Calculated properties

Compound & Space group & System & Theory & Remark & Result & measured \\
\hline
BeSnPSb & Cc & - & DFT-r2SCAN & - & Hill shear modulus 43.55 GPa; Young's modulus (Voigt–Reuss–Hill average) 106.4 GPa; Poisson's ratio ν$_H$ in the Hill approximation 0.222; polycrystalline longitudinal sound velocity 4.974 km s⁻¹; S-wave velocity of the polycrystalline material 2.975 km s⁻¹ & - \\
Ti$_5$Co$_4$Pt & P4/mmm, #123 & - & DFT-PBEsol & - & formation energy -0.5 eV atom⁻¹ & - \\
LiNi2 & Imma & - & r2SCAN+rVV10 & - & DOS near E$_F$ (about ±0.4 eV) 0.720 states/eV per atom; spin polarization near E$_F$ -62.35 %; highest spin magnetic moment among all atomic sites 0.629 μ_B & - \\
InZrN$_2$ & Fd$\bar{3}$m, #227 & - & MACE-MPA-0 (machine-learned potential) & - & Hill shear modulus 51.80 GPa; Young's modulus (Voigt–Reuss–Hill average) 135.8 GPa; highest zone-center phonon frequency of the computed cell 335.9 cm^-1; E − E(P4/mmm ordering) 69.79 meV per atom; Poisson's ratio ν$_H$ in the Hill approximation 0.311; polycrystalline longitudinal sound velocity 5.003 km s⁻¹ & - \\
Be2Zn5Se2Te5 & R3m & - & DFT-r2SCAN & - & m$_e$* 0.18 m₀ & - \\
Y$_3$Au$_4$As$_4$ & Immm, #71 & - & optB86b-vdW & doubtful: it includes the strain energy of another functional's geometry & formation energy -0.7 eV atom⁻¹ & - \\
YScTi4Co2 & Pm & at 5 GPa & SOGGA11 & doubtful: the average over energy may be far from the value at the Fermi level itself, and can even change the other way & DOS near E$_F$ (about ±0.2 eV) 1.252 states/eV per atom & - \\
Fr8Pd4Bi3Sb & Imm2 & - & PET-MAD-S 1.6 (machine-learned potential) & - & volume 42 Å^3/atom & - \\
YRh$_2$Zn$_3$ & P6/mmm, #191 & - & DFT-HSE06 & - & volume 17 Å^3/atom & - \\
Ti$_2$W$_7$ & P$\bar{3}$m1, #164 & using the Hf$_2$W$_7$ cell parameters & SCAN & - & DOS near E$_F$ (about ±0.2 eV) 0.765 states/eV per atom & - \\
Nb$_2$Co & P$\bar{3}$m1, #164 & - & SevenNet-0 (machine-learned potential) & - & volume 16 Å^3/atom & - \\
GaAl$_2$Sb$_3$ & P3m1, #156 & P3m1 site ordering, fraction of unlike pairs = 17% & DFT-r2SCAN & - & calculated E$_g$ 0.7 eV & - \\
CuFeBr$_2$I$_2$ & P1, #1 & - & mTASK & - & highest spin magnetic moment among all atomic sites 3.949 μ_B & - \\
C$_4$H$_4$FN$_3$O & P2$_1$/c, #14 & pressurized to 6 GPa & HSE06+D3 & - & volume 8 Å^3/atom & C4H4FN3O (P21/c) at ambient pressure: volume = 9.46 Å³/atom (150 K, diffraction) \\
Cu$_2$CoSnS$_4$ & Fmm2, #42 & -3% axial strain in the [010] direction & DFT (LDA) & - & calculated E$_g$ 0.0 eV & - \\
K$_2$TlPO$_4$ & Imm2, #44 & - & DFT-HSE06 & - & volume 18 Å^3/atom & - \\
MoPtGa & Cmmm, #65 & - & DFT-PBEsol & - & bulk elastic modulus 213 GPa & - \\
ordered Ge$_{2.5}$Si$_{2.5}$C$_2$ & R3m, #160 & - & MACE-MPA-0 (machine-learned potential) & - & elastic stiffness constant C$_{44}$ 42.61 GPa; Poisson's ratio ν$_H$ in the Hill approximation 0.326; Vickers hardness H$_V$ from an empirical formula 6.088 GPa; polycrystalline longitudinal sound velocity 6.070 km s⁻¹; S-wave velocity of the polycrystalline material 3.083 km s⁻¹; elastic Debye temperature θ$_D$ 413.2 K & - \\
ZnSb$_2$O$_6$ & C2, #5 & using the ZnV$_2$O$_6$ cell parameters & DFT-HSE06 & doubtful: the cells may differ in a second way, such as a distortion that only some of them made, so their differences needn't come from the stated change & calculated minimum direct band gap 2.668 eV; 50th-percentile optical transition energy 8.481 eV & unstrained ZnSb2O6 (P42/mnm): band gap = 3.31 eV (single crystal, 295 K, UV-vis absorption edge) \\
ordered Hf$_{1.5}$Ti$_{0.5}$Ni$_3$ & Amm2, #38 & - & DFT-PBEsol & - & DOS near E$_F$ (about ±0.2 eV) 0.611 states/eV per atom & - \\
CaO$_4$ & C2/c, #15 & - & SevenNet-l3i5 (machine-learned potential) & doubtful: it relaxed to a cell whose proportions differ from the given one's by over 8% & bulk elastic modulus 81 GPa & - \\
ZrFe5B2 & Immm & - & DFT-r2SCAN & - & formation energy -0.3 eV atom⁻¹ & - \\
Ti$_5$Co$_3$ & P4/mmm, #123 & pressurized to 9 GPa & DFT-r2SCAN & - & relative volume change -5.516 % & - \\
Ba$_2$Pd$_4$AuSb$_3$ & P$\bar{4}$m2, #115 & - & SevenNet-l3i5 (machine-learned potential) & without LO-TO splitting & top zone-centre optical mode 145 cm^-1 & - \\